DFT results

| Formula | Symmetry | Case | Theory | Remark | Result | experiment |
|---|---|---|---|---|---|---|
| WZ InP | - | ε_[0001] = +3%, uniaxial | GFN1-xTB (tight binding) | - | V/N 27.1 A^3/atom | unstrained InP (F-43m): volume = 25.41 Å³/atom (diffraction) |
| monoclinic Sc4InAl3N8 | C2/m | - | DFT-r2SCAN | doubtful: it includes the strain energy of another functional's geometry | ΔEf -1.53 eV/atom | - |
| orthorhombic ZrTiN2I2 | Pmm2 | - | DFT (LDA) | without LO-TO splitting | highest Γ-point phonon frequency 682 1/cm | - |
| TaMnPtAl | F-43m | - | WC | - | calculated E_gap 0.00 eV | - |
| monoclinic ordered PtGe0.5Si0.5 | P21/m | +1% biaxial strain parallel to (001) | DFT-r2SCAN | - | calculated E_gap 0.00 eV | - |
| rhombohedral ordered In1.5Ga0.5S3 | R3 | - | DFT-r2SCAN | - | CBM effective mass 0.10 m_e | - |
| trigonal TaSiCSn | P3m1 | - | DFT-PBE | - | V/N 17.0 A^3/atom | - |
| perovskite LaScO3 | - | ε_[001] = +1.5%, uniaxial | DFT-PBEsol | - | E_strain 1.916 meV/atom; stress along the uniaxial loading direction (positive for tension) 3.197 GPa | - |
| Ba2LaCu2InO7 | Pmm2 | - | MACE-MPA-0 (machine-learned potential) | - | ΔEf -2.09 eV/atom | - |
| orthorhombic ordered Ga0.2Al0.8N | Imm2 | - | DFT (LDA) | - | calculated minimum vertical band gap 3.147 eV | - |
| orthorhombic Pb2ScTaO6 | Pmm2 | - | MACE-MPA-0 (machine-learned potential) | - | lowest zone-center optical phonon frequency (negative if imaginary) -75.14 1/cm | - |
| CrSnTe3 | - | two-dimensional structure | DFT (LDA) | - | calculated E_gap 0.26 eV | - |
| rhombohedral ScAlO3 | R32 | - | MACE-MPA-0 (machine-learned potential) | - | lowest zone-center optical phonon frequency (negative if imaginary) 166.2 1/cm | - |
| trigonal YAlN2 | P3m1 | - | SevenNet-0 (machine-learned potential) | without LO-TO splitting | highest Γ-point phonon frequency 667 1/cm | - |
| orthorhombic Cs2AgAuI3Cl3 | Amm2 | ordered Amm2 structure with 67% unlike-atom pairs | DFT-PBE | - | ΔEf -0.98 eV/atom | - |
| PbSnSe2 | R-3m | - | DFT-PBE | - | V/N 28.8 A^3/atom | - |
| α-quartz SiO2 | - | - | PBE+D4 | - | calculated minimum vertical band gap 6.077 eV | SiO2 (P42/mnm): optical gap = 8.75 eV (single crystal, 290 K, optical absorption threshold) |
| orthorhombic ordered W0.5Mo0.5Si2 | Cmmm | - | DFT-PBE | doubtful | near-Fermi-level density of states (DOS, window half-width ≈ 0.2 eV) 0.086 states/eV per atom | - |
| antiperovskite Co4N | - | lattice parameters set to Mn4N values | DFT-PBE | - | magnetic moment 1.28 Bohr magnetons per atom | - |
| HfZrS2Se2 | - | sheet, +1% biaxial strain in its plane | DFT-PBE | doubtful | E_vac − E_VBM 5.94 eV | - |
| NiAl2O4 | Fd-3m | +1.5% uniaxial strain along [110], other dimensions held | DFT-PBEsol | - | magnetic moment 0.29 Bohr magnetons per atom | - |
| Cu3Au-type TiPt3 | - | +0.5% biaxial strain parallel to (110) | PET-OMat-S (machine-learned potential) | - | V/N 15.4 A^3/atom | unstrained TiPt3 (Pm-3m): volume = 14.80 Å³/atom (diffraction) |
| trigonal H2CdO2 | P-3m1 | +0.5% biaxial strain parallel to (0001) | GW (G0W0 from PBE) | - | calculated minimum vertical band gap 3.978 eV | - |
| KLaZr2O6 | Fm-3m | - | HSEsol | - | calculated minimum vertical band gap 4.190 eV | - |